C18H16BrS8 (P-1): theory against experiment

Volume
- calculated, r2SCAN+rVV10: 11.75 Å³/atom
- expt.: 12.35 Å³/atom (293 K, diffraction)